Computed values

Formula  Symmetry  Case  measured  Functional  Remark  Result
Al8C3Sn3  C2/m  -  -  PBEsol  -  formation enthalpy 0.23 eV atom⁻¹
Ge2ZrSiO6  Pmm2  on the lattice of Ge2ZrTiO6  -  r²SCAN  -  average nearest-neighbor distance 1.854 Å; mean distance d_avg of the 5 nearest atoms from the Si site 1.812 Å
1T-TiSe2  P-3m1, trigonal  at 2 GPa  -  LDA  -  D(E) averaged from about 0.2 eV below to about 0.2 eV above E_F 0.328 states/eV per atom; average band velocity magnitude at E_F 4.706 10⁵ m/s
GeSi2  C2/m  +2.4% uniaxial strain along [100]  -  optB86b-vdW  -  E_strain 5.819 meV atom⁻¹; uniaxial normal stress (compression negative) 3.651 GPa
Cs2AuPBr6  P4/mmm, tetragonal  -  -  PET-OMAD-S (machine-learned potential)  -  elastic tensor component C44 8.77 GPa; ν (Hill average) 0.295; longitudinal wave speed c_L in a polycrystal 2.911 km s⁻¹; transverse elastic wave velocity in the polycrystal 1.571 km s⁻¹; Debye temperature from elastic constants 167.0 K
ZrTe2  P-3m1, trigonal  (0001) in-plane biaxial strain of -0.5%  -  PBE+D3(BJ)  -  computed energy gap 0.00 eV
ε-FeSi  P213  -1% biaxial strain in the (111) plane  unstrained FeSi (cubic FeSi (B20), P213): smallest direct gap = 0.07 eV (single crystal, 7 K, spectroscopic ellipsometry)  GW (G₀W₀@PBE)  doubtful: the gap is so narrow that the bands may be crossed or inverted  computed lowest direct bandgap 0.152 eV
zinc-blende CuCl  F-43m  -  highest zone-centre phonon = 166 cm⁻¹ (4.2 K, inelastic neutron scattering)  GFN1-xTB (tight binding)  without LO-TO splitting  highest-frequency Γ mode without LO–TO splitting 218 1/cm
Laves phase CsBi2  Fd-3m, cubic  -  -  AM05+SOC  doubtful: the k-mesh, or the interpolation on it, may be too coarse  D(E) averaged from about 0.2 eV below to about 0.2 eV above E_F 0.548 states/eV per atom
Al4P3As  R3m, rhombohedral  strained +2.25% in shear between [1-100] and [0001]  -  PBE  -  orientationally averaged effective hole mass (harmonic average) 0.337 m0; E_strain 1.374 meV atom⁻¹; shear stress σ_s 0.917 GPa
Sc2In2YN5  Imm2  -  -  LDA  -  electron band mass 0.26 m0
KGeI3  R3m, rhombohedral  lattice fixed to that of TlGeI3  -  r²SCAN  -  average nearest-neighbor distance 2.938 Å; mean distance d_avg of the 3 nearest atoms from the K site 3.714 Å
hexagonal-diamond Ge  P63/mmc  -  Ge (Fd-3m): volume = 22.64 Å³/atom (298 K, diffraction)  PBEsol  -  V/N 22.9 Å3/atom
Co2Ni2SbAs3  Pmm2  at 20 GPa  -  rev-vdW-DF2  -  D(E) averaged from about 0.2 eV below to about 0.2 eV above E_F 0.526 states/eV per atom
GeSiCSn  Pmn21, orthorhombic  uniaxial strain ε = -2% along [001]  -  MACE-MPA-0 (machine-learned potential)  -  V/N 18.7 Å3/atom
orthorhombic perovskite LaYO3  -  Pna2_1 starting structure  -  LDA  -  computed lowest direct bandgap 4.692 eV
HfVSe4  P-3m1, trigonal  (0001) in-plane biaxial strain of -2%  -  PBE+D3(BJ)  -  magnetization M 0.17 μB per atom
MnCo3PbGe3  R3, rhombohedral  lattice fixed to that of MnCo3PbSi3  -  PBEsol  -  average nearest-neighbor distance 2.354 Å; mean distance d_avg of the 8 nearest atoms from the Ge site 2.514 Å
gray Se  -  (0001) in-plane biaxial strain of +3%  unstrained Se (hexagonal, P3121): band gap = 1.77 eV  rVV10  -  computed energy gap 0.78 eV
HfZrSe3Te  P3m1, trigonal  (0001) in-plane biaxial strain of -0.5%  -  r2SCAN+D3(BJ)  -  D(E) averaged from about 0.2 eV below to about 0.2 eV above E_F 0.146 states/eV per atom
Fe2IrNi5  I4/mmm  -  -  SevenNet-0 (machine-learned potential)  -  formation enthalpy -0.01 eV atom⁻¹
hcp Cs  -  -  Cs (Im-3m): volume = 110.45 Å³/atom (5 K, diffraction)  PET-OMat-S (machine-learned potential)  -  V/N 116.3 Å3/atom
ScTaO4  Cmc21, orthorhombic  -  -  PBEsol  doubtful  orientationally averaged effective hole mass (harmonic average) 1.420 m0
HgBe3S2Se2  Pmm2  +2% biaxial strain in the (010) plane, other dimensions held  -  PET-OMAD-S (machine-learned potential)  -  E_strain 7.960 meV atom⁻¹; mean in-plane normal stress in the tension-positive convention 3.416 GPa